DFT results

With DFT-LDA, we obtain for the O_i (q = 0) defect in tetragonal Mg3S2Se [I-4m2, #119] (30-atom cell, from the pure elements) (remark: doubtful: it includes the strain energy of another functional's geometry) an E_form of -0.96 eV. Calculations on the (010) surface of TiW [Cmmm] (6.8 Å film) with r²SCAN+rVV10 (remark: doubtful: it includes the strain energy of another functional's geometry) yield a surface energy of 2.94 J m-2. With DFT (PBEsol), we obtain for hexagonal CuO (cupric oxide) [P6_3mc, #186] a lattice constant a of 3.083 Å, a lattice constant c of 5.352 Å, a density of 5.997 g/cm3, a mean nearest-neighbor separation of 1.898 Å and a smallest interatomic separation of 1.898 Å. When CuO (C2/c) is measured, the density is 6.4 g/cm³ (293 to 298 K). With DFT (r2SCAN), we obtain for the N_C defect (site 3 of 5) in trigonal C5Si4Ta [P3m1, #156] (1 in 20) a DOS within ~0.4 eV of EF of 0.184 states/eV per atom. Calculations on the (010) surface plane of orthorhombic CaZrS3 (calcium zirconium sulfide) [Pnma, #62] (3.7 Å film) with r²SCAN+D3(BJ) yield an ionisation energy of 6.45 eV. With DFT (PBE), we obtain for the (110) surface of MnFePtGa [F-43m] (6.3 Å film) a mean nearest-neighbor separation of 2.559 Å, a distance between the top and bottom atomic planes of the slab of 4.545 Å and a smallest interatomic separation of 2.515 Å. With DFT (PBEsol), we obtain for monoclinic Mg5O7Zn2 (100) [C2/m, #12] (9.4 Å film) a conduction band minimum below the vacuum level of 2.63 eV. With DFT (r2SCAN), we obtain for the (10-10) surface of alpha-quartz SiO2 [P3121] (7.2 Å film) an ionisation energy of 7.64 eV. Measurements on SiO2 (amorphous) find an ionisation energy of 9.4 eV. With DFT (r2SCAN), we obtain for the V_Al (q = 0) defect in hexagonal TiAl (titanium aluminide) [P-6m2, #187] (36-atom cell) a DOS within ~0.4 eV of EF of 1.026 states/eV per atom. Calculations on O substituting for N in CaN2 [I4/mmm] (1 in 16) with MS2 (remark: doubtful: it includes the strain energy of another functional's geometry) yield an energy of substitution of -1.87 eV. With SevenNet-0 (machine-learned potential), we obtain for E-phase NiSiTi a mean atomic volume of 13.2 Å^3/atom. In experiments on it, the volume is 13.19 Å³/atom (diffraction). Calculations on orthorhombic Ba2GeSi3 (010) [Imm2, #44] (4.7 Å film) with DFT (PBE) yield a computed energy gap of 0.00 eV. With DFT (PBEsol), we obtain for the (10-10) surface plane of hexagonal SiC (silicon carbide) [P6_3/mmc, #194] (4.9 Å film) a work function Φ of 5.85 eV. Measurements on SiC (phase not stated) find a work function of 3.5 eV (effective Richardson value, thermionic emission). With DFT (PBE), we obtain for tetragonal HfN2Zr [P4/mmm, #123] a Debye temperature (elastic) of 557.8 K. Calculations on the (0001) surface plane of akimotoite (magnesium metasilicate) [R-3, #148] (4.6 Å film) with DFT (PBE) yield a computed energy gap of 3.19 eV. In experiments on bulk MgSiO3 (enstatite, Pbca), the band gap is 8.8 eV (300 K, normal-incidence specular reflectance). Calculations on a free-standing 2D crystal of monoclinic Mo3S3Se7W2 [Cm, #8] (2 layers) with rVV10 (remark: doubtful) yield a conduction band minimum below the vacuum level of 4.29 eV. With WC, we obtain for rhombohedral C2SiTi (11-20) [R3m, #160] (9.6 Å film) a computed minimum direct band gap of 0.940 eV. With DFT-LDA, we obtain for trigonal tellurium [P3_221, #154] a computed energy gap of 0.00 eV. When it is measured, the band gap is 0.34 eV (300 K). Calculations on a (111) film of In (about 10 Å thick) with PBE+SOC (remark: doubtful) yield a DOS within ~0.2 eV of EF of 0.385 states/eV per atom. Calculations on monoclinic Al3As3Ga2P2 [Cm, #8] with DFT (PBE) yield a bulk modulus B0 of 71 GPa. Calculations on a free-standing 2D crystal of monoclinic MoReS4 [Pm, #6] (1 layer) with DFT (PBE) (remark: doubtful: it includes the strain energy of another functional's geometry) yield an E_form of -0.63 eV/atom. With DFT (r2SCAN), we obtain for the (111) surface of Be3Mn [Pm-3m] (11.2 Å film) a net magnetic moment μ of 0.44 Bohr magnetons per atom. Calculations on the Pb_In defect in a sheet of GaInSe3 (25% Pb) with DFT-LDA (remark: doubtful) yield a work function Φ of 5.73 eV. With Stillinger-Weber (force field), we obtain for orthorhombic CdSe2Te2Zn3 [Cmm2, #35] a polycrystalline transverse sound velocity of 2.262 km s⁻¹ and a Debye temperature (elastic) of 251.5 K. Calculations on a free-standing 2D crystal of trigonal HfNb3S8 [P-3m1, #164] (2 layers) with PBE+D3(BJ) yield a cleaving energy of 0.56 J m-2. With DFT-LDA, we obtain for a neutral Mo vacancy in HfMoN2 [P-6m2] (32-atom cell) a DOS within ~0.4 eV of EF of 0.448 states/eV per atom. Calculations on the (11-20) surface plane of rhombohedral GeS (germanium monosulfide) [R3m, #160] (5.6 Å film) with DFT (PBEsol) yield a conduction band minimum below the vacuum level of 4.12 eV. In experiments on GeS (Pnma), the electron affinity is 4.11 eV (photoemission ionisation energy minus band gap). With DFT (PBE), we obtain for the Cu_Al (q = 0) defect (site 5 of 5) in monoclinic Al7Cu [P2/m, #10] (32-atom cell, Cu-rich) (remark: doubtful: it includes the strain energy of another functional's geometry) an E_form of -0.34 eV. With hybrid DFT (HSE06), we obtain for 2H-aluminum phosphide (10-10) (10.1 Å film) a conduction band minimum below the vacuum level of 3.60 eV. With DFT (r2SCAN), we obtain for cubic GaIn3P4 [P-43m, #215] a computed largest eigenvalue gap in the neighborhood of the Fermi level of 1.227 eV and a computed energy of the lowest unoccupied state relative to the highest occupied state of 1.227 eV. Experiment gives In0.75Ga0.25P (P63mc) a band gap of 1.6 eV (nanostructure, 10 K, photoluminescence assigned to band-to-band emission). With DFT (PBEsol), we obtain for Heusler Co2GaMn (110) (8.0 Å film) a surface energy of 2.46 J m-2. Calculations on the (11-20) surface of InAlPSb [P3m1] (6.5 Å film) with DFT (r2SCAN) yield an ionisation energy of 5.35 eV.